When Ga4SnO8 (C2/m) (+1.5% biaxial strain in the (100) plane) is calculated with GFN1-xTB (tight binding), the V/N is 11.7 Å^3/atom. We ran DFT (r2SCAN) on CsCl-type PdLi (Pm-3m) (-1% biaxial strain in the (001) plane) and found that its V/N is 13.0 Å^3/atom. Experiment gives unstrained PdLi (Pm-3m) a volume of 13.31 Å³/atom (diffraction). When Ni2Cu3Ag3 (P-6m2, #187) is calculated with PET-OMat-S (machine-learned potential), the V/N is 14.7 Å^3/atom. We ran MACE-MPA-0 (machine-learned potential) on VN (Fm-3m, #225) and found that its V/N is 8.4 Å^3/atom. In experiments on it, the volume is 8.77 Å³/atom (diffraction). When Ni2PAs (P-6m2, #187) (+1% biaxial strain in the (0001) plane) is calculated with DFT (PBEsol), the V/N is 13.1 Å^3/atom. We ran GFN1-xTB (tight binding) on Bi3SbSeTe5 (Cm, #8) and found that its V/N is 29.5 Å^3/atom. When MnCoNi2 (Pmmm, #47) is calculated with DFT (PBEsol), the V/N is 10.7 Å^3/atom. We ran Tersoff (force field) on Ge9Si (I-4m2, #119) (+2.4% biaxial strain in the (001) plane) and found that its V/N is 23.1 Å^3/atom.